DFT results

| Formula | Symmetry | Case | Method | Remark | Result | measured |
|---|---|---|---|---|---|---|
| Mg3CdZn4O8 | Pm | - | GGA-PBE | - | shortest distance from O to its first shell of neighbours 1.954 Å; longest distance from O to its first shell of neighbours 2.256 Å | - |
| B4As3Sb | Cm, No. 8 | biaxially strained by -2% in the (001) plane | GGA-PBEsol | - | volume 14 Å³/atom | - |
| Fe3Mn | R-3m, No. 166 | - | MEAM (force field) | - | lowest optical phonon at the zone centre (negative if imaginary) 90.63 cm⁻¹ | - |
| Cu2O | Pn-3m | - | GGA-PBE | without LO-TO splitting | highest zone-center phonon 610 cm-1 | highest zone-centre phonon = 605 cm⁻¹ (cuprite, single crystal, infrared reflectance with Kramers-Kronig transformation) |
| strontium cobaltite (SrCoO3) | Pm-3m, No. 221 | lattice parameters set to SrSnO3 values | GGA-PBEsol | - | density of states within about 0.2 eV of the Fermi level 0.816 states/eV per atom; spin polarisation near the Fermi level -68.77 %; largest spin moment on one atom 2.329 μB | SrCoO3 (cubic perovskite, Pm-3m): ordered moment = 2.5 μB (single crystal, for Co, high-pressure synthesis) |
| Ta2TiVC4 | C2/m | +1.2% uniaxial strain along [010] | PW91 | - | density of states within about 0.2 eV of the Fermi level 0.420 states/eV per atom | - |
| La2CoZrO6 | P4/mmm, No. 123 | - | MACE-MPA-0 (machine-learned potential) | without LO-TO splitting | highest zone-center phonon 672 cm-1 | - |
| ZrHg3 | Pm-3m, No. 221 | - | PW91 | doubtful | mean Fermi velocity 3.664 10⁵ m/s | - |